First-principles data

compound & space group & case & measured & theory & remark & result \\
\hline
mercury dichloride & Pnma & - & a = 12.776, b = 5.986, c = 4.333 Å (on the paper's own axes) & vdW-DF3-opt2 & - & length of lattice vector a 12.587 angstrom; b 5.974 angstrom; unit-cell edge length c 4.283 angstrom \\
perovskite samarium scandium oxide & - & on the r2SCAN+D4 structure & SmScO3 (Pnma): refractive index = 2.07 (film, ellipsometry at 400 nm) & DFT-r2SCAN & of the electrons alone, at long wavelengths & optical index n 2.11; optical birefringence 0.0574 \\